Computed values

Q: What does PET-OMat-S (machine-learned potential) give for tetragonal SnZr2 (I4/mmm) (remark: without LO-TO splitting)?
A: The highest zone-center phonon is 188 cm⁻¹.

Q: What does r²SCAN give for Rb3CuI2 (Immm) (+0.5% biaxial strain in the (001) plane) (remark: without LO-TO splitting)?
A: The highest zone-center phonon is 80 cm⁻¹.

Q: What does rVV10 give for monoclinic Se4TeTi (C2/m) (at the lattice parameters of ZrTeSe4) (remark: without LO-TO splitting)?
A: The highest zone-center phonon is 221 cm⁻¹.

Task: estimate the HSE06 result for MgCaScIn (F-43m) (remark: without LO-TO splitting).
Answer: highest zone-center phonon 229 cm⁻¹

Measurements on unstrained MgAl2O4 (cubic spinel, Fd-3m) find a highest zone-centre phonon of 768 cm⁻¹ (single crystal, confocal Raman).
Task: estimate the PBEsol result for MgAl2O4 spinel (Fd-3m) (-1.2% uniaxial strain along [111]) (remark: without LO-TO splitting).
Answer: highest zone-center phonon 748 cm⁻¹

Task: estimate the PET-OMat-S (machine-learned potential) result for tetragonal InRuZr2 (P4/mmm) (remark: without LO-TO splitting).
Answer: highest zone-center phonon 205 cm⁻¹

Task: estimate the MACE-MPA-0 (machine-learned potential) result for tetragonal CuNSr2Zn (P4/mmm) (remark: without LO-TO splitting).
Answer: highest zone-center phonon 562 cm⁻¹

When unstrained CuGaS2 (chalcopyrite, I-42d) is measured, the highest zone-centre phonon is 372 cm⁻¹ (Raman spectroscopy).
Task: estimate the PBEsol result for chalcopyrite CuGaS2 (I-42d) (-0.75% biaxial strain in the (001) plane) (remark: without LO-TO splitting).
Answer: highest zone-center phonon 360 cm⁻¹

Q: What does r2SCAN+D3(BJ) give for orthorhombic N2O (laughing gas) (Pnma) (remark: without LO-TO splitting)?
A: The highest zone-center phonon is 2336 cm⁻¹.

Task: estimate the r²SCAN result for tetragonal Co4Ga6NiPt (I4/mmm) (at p = 10 GPa) (remark: without LO-TO splitting).
Answer: highest zone-center phonon 316 cm⁻¹

Experiment gives unstrained FeGe (cubic B20, P213) a highest zone-centre phonon of 290 cm⁻¹ (single crystal, far-infrared reflectivity).
Task: estimate the MACE-MPA-0 (machine-learned potential) result for hexagonal FeGe (P6/mmm) (+3% biaxial strain in the (10-10) plane, other dimensions held) (remark: without LO-TO splitting).
Answer: highest zone-center phonon 281 cm⁻¹

Task: estimate the PBEsol result for hexagonal GePtTi (P-6m2) (remark: without LO-TO splitting).
Answer: highest zone-center phonon 248 cm⁻¹

Q: What does HSE06 give for tetragonal Ag2CaGe2 (I4/mmm) (uniaxial [110] strain of -2%) (remark: without LO-TO splitting)?
A: The highest zone-center phonon is 265 cm⁻¹.

Task: estimate the PET-OMat-S (machine-learned potential) result for Mo3Pb (Pm-3n) (on the lattice of Mo3Sn) (remark: without LO-TO splitting).
Answer: highest zone-center phonon 228 cm⁻¹

Task: estimate the r²SCAN result for BaCrF6 (R-3m) (+1% biaxial strain in the (0001) plane, other dimensions held) (remark: without LO-TO splitting).
Answer: highest zone-center phonon 611 cm⁻¹

Task: estimate the r²SCAN result for trigonal B4P3Sb (P3m1) (uniaxial [1-100] strain of +0.5%) (remark: without LO-TO splitting).
Answer: highest zone-center phonon 797 cm⁻¹

Q: What does PET-MAD-S 1.6+D3(BJ) (machine-learned potential) give for rhombohedral As2Fr4Zn (R-3m) (at the lattice parameters of Fr4ZnP2) (remark: without LO-TO splitting)?
A: The highest zone-center phonon is 361 cm⁻¹.

Task: estimate the HSE06 result for cubic MgRu4Zr (F-43m) (remark: without LO-TO splitting).
Answer: highest zone-center phonon 313 cm⁻¹

Task: estimate the PBEsol result for monoclinic Au2MgSSe3Sn (Cm) (remark: without LO-TO splitting).
Answer: highest zone-center phonon 331 cm⁻¹

Task: estimate the PBEsol result for NaScAg2Cl6 (R3) (-0.75% biaxial strain in the (0001) plane) (remark: without LO-TO splitting).
Answer: highest zone-center phonon 285 cm⁻¹

Task: estimate the PBEsol result for tetragonal Fe2Mn2Ni (I4mm) (uniaxial [001] strain of +0.5%) (remark: doubtful; without LO-TO splitting).
Answer: highest zone-center phonon 310 cm⁻¹

Task: estimate the PET-OMat-S (machine-learned potential) result for orthorhombic CoZnZr (Imma) (remark: without LO-TO splitting).
Answer: highest zone-center phonon 308 cm⁻¹

Task: estimate the r2SCAN+D3(BJ) result for triclinic F5N2P (P1) (remark: doubtful; without LO-TO splitting).
Answer: highest zone-center phonon 2417 cm⁻¹

Task: estimate the PET-OMat-S (machine-learned potential) result for orthorhombic ordered Ga0.6Al0.4As0.2Sb0.8 (Imm2) (+1.5% [010] uniaxial strain, lateral dimensions fixed) (remark: without LO-TO splitting).
Answer: highest zone-center phonon 326 cm⁻¹